Calculated properties

| formula | symmetry | method | atomic volume [Å³/atom] | experiment |
|---|---|---|---|---|
| Sc$_{2}$SbBi | P6$_{3}$/mmc | optB86b-vdW | 26.1 | - |
| InBi | P42/mnm | r²SCAN | 40.8 | InBi (P4/nmm): volume = 29.88 Å³/atom (diffraction) |
| TiZn$_{2}$Ge | P4/mmm | r2SCAN+SOC | 14.7 | - |
| Cd3SSeTe | No. 44 | Stillinger-Weber (force field) | 28.6 | - |